With PBEsol+DMFT, we obtain for hexagonal Ti$_2$Mn$_3$Si (P6$_3$/mmc, hexagonal) a max. long-lived d moment (PM state) of 0.500 μB, a maximum short-time (τ = 0) d-shell moment of 2.018 μB and a quasiparticle mass enhancement of 1.499.

Calculations on Heusler PrAu2In with DFT-HSE06 yield a DOS near E$_F$ (about ±0.2 eV) of 1.597 states/eV per atom, a spin polarization near E$_F$ of 78.09 % and a maximum atom-resolved spin moment of 1.974 μB.

Calculations on Pd replacing Ge in A15 V$_3$Ge (Pm$\bar{3}$n, cubic) (1 in every 8 substituted) with optPBE-vdW (remark: doubtful: it includes the strain energy of another functional's geometry) yield a ΔE$_{sub}$ of 0.65 eV.

Calculations on Rh replacing Ag in delafossite silver indium oxide (R$\bar{3}$m, rhombohedral) (1 in every 7 substituted) with TASK yield a theoretical maximum gap around the Fermi energy of 0.521 eV and a theoretical energy of the lowest unoccupied state relative to the highest occupied state of 0.521 eV. Experiment gives undoped AgInO2 (3-layer polytype, R-3m) a band gap of 2.1 eV (powder, diffuse reflectance).

With optB88-vdW, we obtain for magnesium substituting for lithium in trigonal KLi2LuSb2 (potassium lithium lutetium antimonide) (P-3m1, no. 164) (site fraction 1/18) (remark: doubtful: it includes the strain energy of another functional's geometry) a ΔE$_{sub}$ of 1.06 eV.

With DFT-HSE06, we obtain for Os replacing Ru in tetragonal YRu$_4$P$_2$ (P4$_2$/mnm, tetragonal) (1 in every 16 substituted) a DOS near E$_F$ (about ±0.4 eV) of 0.509 states/eV per atom.

Calculations on orthorhombic Ru$_3$Al$_2$B$_2$ (Cmmm, orthorhombic) with DFT-HSE06 yield a theoretical band-gap energy of 0.00 eV.

With HISS, we obtain for the (110) surface of cubic Ta$_2$VFe (Fm$\bar{3}$m, cubic) (slab thickness = 10.8 Å) (remark: doubtful: it includes the strain energy of another functional's geometry) a surface energy σ of 2.88 J m⁻².

With WC, we obtain for the (010) surface of monoclinic Pb$_3$CdSnTe$_5$ (Cm, monoclinic) (slab thickness = 9.0 Å) (remark: doubtful: it includes the strain energy of another functional's geometry) a surface energy σ of 0.36 J m⁻².

With DFT-r2SCAN, we obtain for tetragonal Sc$_3$RuPd$_2$ (P4/mmm, tetragonal) a DOS near E$_F$ (about ±0.2 eV) of 0.515 states/eV per atom.

With r²SCAN+D4, we obtain for the (11$\bar{2}$0) surface of rhombohedral ordered LiMg$_{0.5}$Zn$_{0.5}$N (R3m, rhombohedral) (slab thickness = 3.5 Å) an ionization potential of 3.10 eV.

Calculations on Ga2Te4Se (C2/m) with DFT (LDA) yield a V/N of 29.0 A^3/atom.

Calculations on the (100) surface of tetragonal ordered Cd$_{0.4}$Hg$_{0.4}$Zn$_{0.2}$Se (I$\bar{4}$m2, tetragonal) (slab thickness = 4.2 Å) with DFT-HSE06 yield a theoretical E$_g$ (direct) of 2.186 eV.

Calculations on a neutral Zn vacancy in MgZrRhZn (F-43m) (32-atom cell, from the pure elements) with DFT-r2SCAN yield an energy of formation of 0.87 eV.

With LAK, we obtain for Ruddlesden–Popper K$_2$SrTa$_2$O$_7$ a theoretical maximum gap around the Fermi energy of 2.819 eV and a theoretical energy of the lowest unoccupied state relative to the highest occupied state of 2.819 eV. Measurements on it find an optical gap of 3.8 eV (roughly, at an unstated temperature, by diffuse reflectance, on a powder).

Calculations on Sc replacing Sn in L12 Pt$_3$Sn (Pm$\bar{3}$m, cubic) (1 in every 8 substituted) with DFT-PBEsol yield a DOS near E$_F$ (about ±0.4 eV) of 0.372 states/eV per atom.

With r²SCAN+D3(BJ), we obtain for rhombohedral ordered Hf$_{0.25}$Zr$_{0.75}$S$_2$ (R$\bar{3}$m, rhombohedral) an E$_f$ of -1.87 eV atom⁻¹.

Calculations on the (11-20) surface of InBiSe2 (R3m) (4.2 Å film) with HSEsol (remark: doubtful: it includes the strain energy of another functional's geometry) yield a surface energy σ of 0.25 J m⁻².

With HISS, we obtain for monoclinic In$_3$Ga$_4$AsSb$_6$ (Cm, monoclinic) a theoretical energy of the lowest unoccupied state relative to the highest occupied state of 0.000 eV.

Calculations on a neutral vacancy on the N sublattice (site 2 of 4) in trigonal ZrTi$_2$N$_3$ (P$\bar{3}$m1, trigonal) (simulation box of 48 atoms) with DFT-PBEsol yield a DOS near E$_F$ (about ±0.4 eV) of 0.382 states/eV per atom.

Calculations on Rh replacing Cd in orthorhombic cadmium orthostannate (1 in every 8 substituted) with DFT-r2SCAN yield a net spin magnetic moment per cell of 3 μB and a maximum atom-resolved spin moment of 2.210 μB.

Calculations on a neutral vacancy on the As sublattice (site 1 of 2) in orthorhombic Ga$_5$NAs$_4$ (Imm2, orthorhombic) (30-atom supercell, referenced to the pure elements) with PET-OMat-S (machine-learned potential) yield an energy of formation of 2.26 eV.

With DFT-PBEsol, we obtain for orthorhombic ordered In$_{0.8}$Ga$_{0.2}$As$_{0.4}$Sb$_{0.6}$ (Imm2, orthorhombic) an elastic Debye temperature θ$_D$ of 213.4 K.

With DFT-r2SCAN, we obtain for the (110) surface of Hf3Zr2C5 (I4/mmm) (4.6 Å film) a DOS near E$_F$ (about ±0.2 eV) of 0.089 states/eV per atom.